* Tl3SbS3 (space group No. 160), neutral Sb vacancy defect (Vac(Sb)), 28-atom host supercell, chemical potentials taken from the elemental phases: DFT (PBEsol) formation energy E_f 2.93 eV
* AlBN2(11-20) slab (space group No. 160), 5.7 Å slab: PET-MAD-S 1.6 (machine-learned potential) (remark: doubtful: the cells may differ in a second way, such as a distortion that only some of them made, so their differences needn't come from the stated change) surface energy per unit area 0.80 J/m²
* γ-MoC (space group P-6m2): DFT (PBEsol) mean density of states in a window of roughly ±0.2 eV centred on E_F 0.210 states/eV per atom, mean Fermi velocity ⟨v_F⟩ 5.706 10⁵ m/s
* Pd2AgSn2 (space group P3m1), neutral Pd-on-Ag antisite, 30-atom cell: DFT (PBEsol) mean density of states in a window of roughly ±0.4 eV centred on E_F 0.342 states/eV per atom
* CuAlTe2 (space group R-3m), neutral Al-on-Te antisite, 28-atom cell, from the pure elements: DFT (PBEsol) formation energy E_f 1.41 eV
* Co3Ni2Si10(001) slab (space group No. 12), 8.1 Å slab: DFT-LDA mean density of states in a window of roughly ±0.2 eV centred on E_F 0.554 states/eV per atom
* sphalerite-type CdTe: AM05 polycrystalline longitudinal sound velocity 3.175 km s⁻¹, transverse sound velocity v_t of the polycrystalline aggregate 1.585 km s⁻¹, Debye temperature Θ_D from the average sound velocity 162.4 K; vs observed: longitudinal speed of sound 3.08 km/s, transverse speed of sound 1.7 km/s (zincblende, 300 K), Debye temperature 162 K
* InAl4P3As2 (space group No. 8): PET-OMat-S (machine-learned potential) softest optical mode frequency at q = 0 (negative if unstable) 59.84 cm-1
* Ta3NbC4 (space group No. 139), neutral Ta vacancy defect (Vac(Ta)) (site 2 of 2), 32-atom host supercell, chemical potentials taken from the elemental phases: DFT (PBE) (remark: doubtful: it includes the strain energy of another functional's geometry) formation energy E_f 4.28 eV
* W4S3Se5 (space group No. 156), N substituting for S (N(S)) (site 2 of 3), site fraction 1/9: DFT (PBE) (remark: doubtful: it includes the strain energy of another functional's geometry) substitution energy 1.44 eV
* ZnCuSi2O6 (space group Cm): DFT (PBEsol) formation energy from the elements -1.85 eV per atom
* Ni2Si(010) slab (space group No. 62), 5.6 Å slab: DFT (PBE) (remark: doubtful: it includes the strain energy of another functional's geometry) surface energy per unit area 2.08 J/m²
* Li2SnN2(10-11) slab (space group No. 164), 10.0 Å slab: DFT (PBEsol) electron affinity (EA) 2.27 eV
* AlCo (space group No. 123): DFT (PBEsol) computed energy gap 0.00 eV; vs observed: AlCo (Pm-3m): band gap 0 eV (metallic, no gap)
* Ni, slab model of the (0001) surface, thickness: approx. 12 Å: r2SCAN meta-GGA net magnetic moment μ 0.75 Bohr magnetons per atom
* PtNi5(100) slab (space group No. 12), 6.1 Å slab: SevenNet-l3i5 (machine-learned potential) surface energy per unit area 2.24 J/m²
* TaSe2 (space group No. 194), free-standing 2D crystal, 2 monolayers: optB88-vdW E_vac − E_F 5.65 eV; vs observed: TaSe2 (P63/mmc): work function 5.5 eV (film, 4 layers, in-situ ultraviolet photoemission)
* Ge2Bi2S5 (space group No. 8): DFT (PBEsol) formation energy from the elements -0.31 eV per atom
* WRuSi (space group No. 157): r2SCAN meta-GGA a-axis lattice constant 6.167 Å, length of lattice vector c 3.807 Å
* ZrO2(100) slab (space group No. 29), 5.3 Å slab: rSCAN (remark: doubtful: it includes the strain energy of another functional's geometry) surface energy per unit area 1.34 J/m²; vs observed: ZrO2 (phase not stated): mean surface energy 0.6 J/m²
* ZnS (space group No. 8), neutral Zn vacancy defect (Vac(Zn)) (site 5 of 5), 30-atom simulation cell: DFT (PBE) average nearest-neighbor outward relaxation at the defect site -0.027 Å, largest displacement of a host atom 0.074 Å
* NiFe(11-20) slab (space group No. 187), 3.7 Å slab: DFT (PBE) mean density of states in a window of roughly ±0.2 eV centred on E_F 1.323 states/eV per atom, degree of spin polarisation around E_F -72.97 %, largest on-site spin moment 3.135 Bohr magnetons
* WSiC2(11-20) slab (space group No. 156), 7.7 Å slab: optB86b-vdW computed energy gap 0.00 eV
* Sc2AlN3(100) slab (space group No. 36), 16.0 Å slab: PW91 (remark: doubtful: it includes the strain energy of another functional's geometry) surface energy per unit area 1.40 J/m²